Calculated properties

* alpha-PtO2 (space group P-3m1): r2SCAN+D4 heat of formation -0.59 eV per atom; vs experiment: PtO2 (phase not stated): formation enthalpy -133.98 kJ/mol (298 K)
* OsCrBa2O6 (space group P6_3mc, hexagonal), transition: Curie: r2SCAN linear response, mean field TC^MFA (linear response) 1011 K
* guyanaite (CrO2H) (space group Pmn2_1, orthorhombic): spin-polarised G0W0 from r2SCAN energy separation from the CBM up to the lowest empty d state in one-shot GW on r2SCAN 0.00 eV
* Fe5O3Br9 (space group Cm, monoclinic): r2SCAN+U+rVV10 mean atomic volume 28.3 Å^3/atom
* NaRbSe (space group Pnma, orthorhombic): GGA-PBE net magnetization 0.00 Bohr magnetons per atom
* LiBS2 (space group Fmmm): r²SCAN theoretical density 1.54 g cm⁻³, formation energy with respect to competing phases 88 meV/atom, cohesive energy 4.25 eV per atom
* Co2RhSn3 (space group Cmmm): r²SCAN heat of formation -0.10 eV per atom
* fluorite-type Al2Cu: r²SCAN bulk modulus K 108 GPa; vs experiment: Al2Cu (I4/mcm): bulk modulus 113.4 GPa (4.2 K, ultrasonic pulse-echo)
* Mn2MgAs2 (space group P-3m1, trigonal): HSE calculated band gap Eg 1.50 eV
* Cd2Bi2Se5 (space group P-3m1, trigonal): r2SCAN+rVV10 net magnetization 0.00 Bohr magnetons per atom
* ZrCu2Te3 (space group C2/m, monoclinic): r²SCAN heat of formation -0.61 eV per atom
* Rb2PbO3 (space group Cmc21): r²SCAN heat of formation -1.35 eV per atom
* Pb3Sr (space group I4/mmm, tetragonal): DFT-LDA net magnetization 0.00 Bohr magnetons per atom
* MnCuAgLiO4 (space group Pm, monoclinic): r2SCAN+U calculated minimum direct band gap 1.09 eV
* Rh2MnY (space group Fm-3m, cubic): r²SCAN theoretical density 8.58 g cm⁻³, cohesive energy 5.18 eV per atom, N(EF) 0.45 per eV per atom
* C2P8S8 (space group P-1, triclinic): r2SCAN+D4 heat of formation -0.03 eV per atom